## Co<sub>5</sub>RuMo<sub>2</sub> in Amm2, #38
DFT-PBEsol results
enthalpy of formation: -0.08 eV/atom

## CaBF5 in Pmn21
rSCAN results
electron band mass: 0.78 m_e

## LuBiSi2O7 in C2
DFT (r2SCAN) results
enthalpy of formation: -2.91 eV/atom

## C6H4ClN3 in Fdd2
rVV10 results
electron band mass: 2.16 m_e

## Pt<sub>3</sub>Ti<sub>3</sub>Ge<sub>2</sub>Si in Imm2, #44
DFT-PBEsol results
remark: doubtful
electron band mass: 0.53 m_e

## Ga<sub>4</sub>PtIrSr<sub>2</sub> in Amm2, #38
PET-MAD-S 1.6 (machine-learned potential) results
lowest zone-centre optic mode frequency (negative when imaginary): 61.23 cm⁻¹

## Mo2IrCu2Pt3 in Pmm2
PET-OMat-S (machine-learned potential) results
atomic volume: 14.6 A^3/atom

## C<sub>2</sub>N<sub>2</sub> in Pbca, #61, biaxially strained by -2% in the (001) plane
PET-OMat-S+D3(BJ) (machine-learned potential) results
atomic volume: 17.5 A^3/atom

## Zn<sub>2</sub>SnCd<sub>2</sub>Te<sub>5</sub> in Cc, #9
DFT (r2SCAN) results
ΔE relative to the Imm2 configuration: -5.084 meV/atom

## TaNb<sub>8</sub> in I4/mmm, #139
MACE-MPA-0 (machine-learned potential) results
remark: without LO-TO splitting
maximum zone-center phonon frequency (no LO-TO splitting): 178 cm⁻¹

## PbSi<sub>3</sub> in Pmmn, #59, at the lattice parameters of SnSi<sub>3</sub>
hybrid DFT (HSE06) results
remark: doubtful
calculated E<sub>g</sub> (direct): 0.688 eV

## Sm<sub>2</sub>CN<sub>2</sub>O<sub>2</sub> in P-3m1, #164
hybrid DFT (HSE06) results
remark: doubtful
calculated E<sub>g</sub>: 3.20 eV

## Al<sub>2</sub>W<sub>5</sub>C<sub>3</sub> in R-3m, #166
hybrid DFT (HSE06) results
density of states N(E) averaged over approximately E<sub>F</sub> ± 0.2 eV: 0.513 states/eV per atom

## CoHgC<sub>4</sub>N<sub>4</sub>Se<sub>4</sub> in I-4, #82, biaxially strained by +1.6% in the (001) plane
DFT (r2SCAN) results
remark: doubtful: it relaxed to a cell whose proportions differ from the given one's by over 8%
electron band mass: 5.50 m_e

## MnLaGe in P4/nmm, #129
DFT (LDA) results
density of states N(E) averaged over approximately E<sub>F</sub> ± 0.2 eV: 1.086 states/eV per atom
spin polarization around the Fermi energy: -51.81 %
maximum atom-resolved spin moment: 1.514 μ_B
MAE (positive for easy axis): 0.197 meV/atom
uniaxial magnetocrystalline anisotropy constant K<sub>u</sub> (positive for easy axis): 1.601 MJ/m³
orbital part of the moment on the most strongly magnetic element: 0.021 μ_B
measured: ordered moment = 2.41 μB (for Mn, 280 K, neutron powder diffraction)

## In<sub>5</sub>AuY<sub>3</sub> in P-62m, #189
hybrid DFT (HSE06) results
density of states N(E) averaged over approximately E<sub>F</sub> ± 0.2 eV: 0.383 states/eV per atom
Voigt–Reuss–Hill shear modulus: 37.28 GPa
E<sub>VRH</sub>: 94.71 GPa
elastic constant C<sub>11</sub>: 105.1 GPa
elastic constant C<sub>12</sub>: 55.63 GPa
elastic constant C<sub>13</sub>: 44.39 GPa

## Al<sub>3</sub>ScN<sub>4</sub> in P-43m, #215
hybrid DFT (HSE06) results
strong-absorption onset (α = 10 μm⁻¹): 5.417 eV
spectral reflectance at 589 nm: 13.41 %
refractive index n (λ = 589 nm): 2.155
extinction coefficient k at 589 nm: 0.000
refractive index n (λ = 193 nm): 2.992
extinction coefficient k at 193 nm: 0.833

## ScLu<sub>3</sub>Ca<sub>2</sub>O<sub>8</sub> in Cm, #8
DFT-PBEsol results
enthalpy of formation: -3.42 eV/atom

## Ge<sub>2</sub>ZnO<sub>3</sub> in P2<sub>1</sub>/m, #11
HLE16 results
mean electronic dielectric constant ε<sub>∞</sub>: 4.574
static refractive index n(0) averaged over directions: 2.139

## Tl<sub>3</sub>Ag<sub>5</sub> in C2/m, #12
DFT (r2SCAN) results
remark: doubtful: the cells may differ in a second way, such as a distortion that only some of them made, so their differences needn't come from the stated change
density of states N(E) averaged over approximately E<sub>F</sub> ± 0.2 eV: 0.262 states/eV per atom

## Mn2RhCoAs2 in Pm
DFT-PBE results
calculated gap between occupied and unoccupied bands at the sampled k-points (may overestimate the band gap, reported as 0 below 0.1 eV): 0.00 eV

## In<sub>2</sub>AuCuPd<sub>6</sub> in P-1, #2, biaxially strained by +0.8% in the (001) plane
hybrid DFT (HSE06) results
density of states N(E) averaged over approximately E<sub>F</sub> ± 0.4 eV: 0.278 states/eV per atom
strain energy E<sub>s</sub>: 1.683 meV/atom
average in-plane stress (σ<sub>xx</sub> + σ<sub>yy</sub>)/2 (tensile > 0): 2.011 GPa

## OF<sub>2</sub> in Pnma, #62, 6 GPa
rev-vdW-DF2 results
calculated E<sub>g</sub> (direct): 1.956 eV

## Rh<sub>6</sub>NbTa in P4/mmm, #123, biaxially strained by -1.5% in the (001) plane
AM05 results
calculated E<sub>g</sub>: 0.00 eV